Bi2WO6 (Aea2), -2.25% uniaxial strain along [010] | r2SCAN | lattice constant a: 5.536 Å | lattice constant b: 16.19 Å | unit-cell parameter c: 5.536 Å | density: 9.342 g/cc | average nearest-neighbor distance: 1.979 Å | d_max from O to its first coordination shell: 2.772 Å [measured: Bi2WO6 (Aea2): a = 5.461 Å (nanostructure, powder XRD, on the paper's own axes); unstrained Bi2WO6 (Pca21): density 9.5 g/cm³]
CaZnAsI (R-3m) | rVV10 | electron band mass: 0.11 m_0
Li2ScBiTe4 (P2/m) | rev-vdW-DF2 | B_0: 36 GPa
CsSnH (Ama2) | PET-MAD-S 1.6 (machine-learned potential) | lowest q = 0 optical phonon frequency ν_opt (minus sign if imaginary): 33.37 cm⁻¹
Ta2CoNi3 (R-3m) | mBEEF | V/N: 12.3 Å^3/atom
Na2PtI6 (R-3), -3% uniaxial strain along [11-20] | r2SCAN | theoretical smallest direct gap: 1.500 eV
YIrCoSi2 (I-4m2) | PBEsol | B_0: 173 GPa
LaLuScAg3 (I4/mmm) | vdW-DF-C09 | density of states N(E) averaged over approximately E_F ± 0.4 eV: 0.918 states/eV per atom
Re2CoSn3 (Cmmm) | HSEsol | lowest q = 0 optical phonon frequency ν_opt (minus sign if imaginary): -148.8 cm⁻¹
ZrTiSnSe6 (P3m1) | HSE06+D3(BJ) | theoretical bandgap: 0.46 eV
TiMo2Se6 (P3m1), -1% biaxial strain in the (0001) plane | r2SCAN+D3(BJ) | lowest q = 0 optical phonon frequency ν_opt (minus sign if imaginary): 21.04 cm⁻¹
In3Ga5Se5S3 (P3m1), +1.5% biaxial strain in the (0001) plane, other dimensions held | HSE06+D3(BJ) | theoretical bandgap: 1.36 eV
Li4ZnCuAl2 (Cmmm) | N12 | density of states N(E) averaged over approximately E_F ± 0.2 eV: 0.291 states/eV per atom
TlInCd2F4Cl2 (I4mm), at 1 GPa | r2SCAN | lowest q = 0 optical phonon frequency ν_opt (minus sign if imaginary): 42.98 cm⁻¹
TiAl3N4 (Pm-3m) | r2SCAN | B_0: 276 GPa
Mg2SeCl2 (P-3m1) | PET-OMAD-S+D3(BJ) (machine-learned potential) | B_0: 36 GPa
MnFeAl2 (Fm-3m) | HSE12s | net magnetization: 1.63 Bohr magnetons per atom [measured: MnFeAl2 (alloy, Pm-3m): saturation moment per atom 0.44 μB (2 K, SQUID)]
ZrNi6Al (P4/mmm), -3% biaxial strain in the (110) plane | r2SCAN | lowest q = 0 optical phonon frequency ν_opt (minus sign if imaginary): 140.7 cm⁻¹
Cs2KRbAu4Se4 (Imm2), -2% uniaxial strain along [100] | r2SCAN | lowest q = 0 optical phonon frequency ν_opt (minus sign if imaginary): 11.30 cm⁻¹ | orientationally averaged electronic relative permittivity ε_r,∞: 4.410 | static refractive index n(0) averaged over directions: 2.100
ordered Cd0.4Hg0.6Se (R3m) | Stillinger-Weber (force field) (remark: without LO-TO splitting) | ω_max(Γ): 249 cm⁻¹
Pb2O3 (P21/c), +2% uniaxial strain along [100] | r2SCAN | E_strain: 2.170 meV atom⁻¹ | uniaxial normal stress (compression negative): 2.186 GPa
InAlAsP (P-4m2) | M08-HX | theoretical bandgap: 3.67 eV
BaSrLaRuO6 (R3) | PBEsol (remark: not the ground state; doubtful: the gap is so narrow that the bands may be inverted) | hole effective mass (harmonic mean over directions): 2.966 m_0
ordered WS1.25Se0.75 (P3m1), at 0.5 GPa | r2SCAN+D3(BJ) | lattice constant a: 3.209 Å | unit-cell parameter c: 25.13 Å | density: 8.392 g/cc | average nearest-neighbor distance: 2.445 Å | smallest first-neighbour distance of selenium: 2.511 Å | d_max from Se to its first coordination shell: 2.517 Å
ordered Sn0.3Si0.7 (I-4m2), on the lattice of Ge3Si7 | mTASK | density of states N(E) averaged over approximately E_F ± 0.2 eV: 0.120 states/eV per atom
ScAu2Sn (P4/mmm) | HISS+SOC | density of states N(E) averaged over approximately E_F ± 0.2 eV: 0.416 states/eV per atom | ⟨v_F⟩: 7.468 10⁵ m/s
Mn2InAl (P4/mmm) | HSE06 | theoretical bandgap: 0.00 eV
TaB2 (P63/mmc) | PBEsol | V/N: 9.6 Å^3/atom [measured: TaB2 (P6/mmm): volume 8.93 Å³/atom (diffraction)]
Ba2MgS2Cl2 (I4/mmm) | PET-OMat-S+D3(BJ) (machine-learned potential) | V/N: 27.4 Å^3/atom
Ti2TaGe6 (C222) | r2SCAN | V/N: 15.8 Å^3/atom
ZnInAsSe (R3m), -1% biaxial strain in the (0001) plane | r2SCAN | theoretical bandgap: 0.59 eV
Rb3TeO3F3 (R3) | r2SCAN+D4 | ΔH_f: -2.16 eV per atom